DFT-r2SCAN run on TaNbCu2Al2 (Amm2), (120) surface finished: γ_surf = 2.38 J m⁻²
DFT-r2SCAN run on Zr5Ge4 (P2_1/c) finished: bulk modulus K = 132 GPa
DFT-r2SCAN run on Y4NaS5 (Immm), spin polarization neglected finished: volume per atom = 21.3 A^3/atom
DFT-r2SCAN run on Al2Au6Cu (Fmmm) finished: bulk modulus K = 145 GPa
r2SCAN+rVV10 run on anatase TiO2 finished: volume per atom = 11.3 A^3/atom [observed: volume 11.36 Å³/atom (diffraction)]
DFT-r2SCAN run on Hf5Ta3N12 (Pm) finished: volume per atom = 11.3 A^3/atom
DFT-r2SCAN run on Mg3Er4Si2 (P2/m) finished: ΔHf = -0.36 eV atom⁻¹
DFT-r2SCAN run on CoTiGe (P-62m) finished: shear modulus G = 85 GPa, Young's modulus of elasticity = 219 GPa
DFT-r2SCAN run on Zr3Fe4Al12 (P63/mmc) finished: volume per atom = 15.0 A^3/atom
RPBE run on (110) ZnCa2N2 surface (I4/mmm), slab: large finished: nitrogen adsorption energy calculated with the RPBE functional = 1.38 eV
DFT-r2SCAN run on Na2GeO3 (Cmc2_1) finished: bulk modulus K = 61 GPa
r2SCAN+rVV10 run on Sn3Se4S (C2/m) finished: ΔHf = -0.40 eV atom⁻¹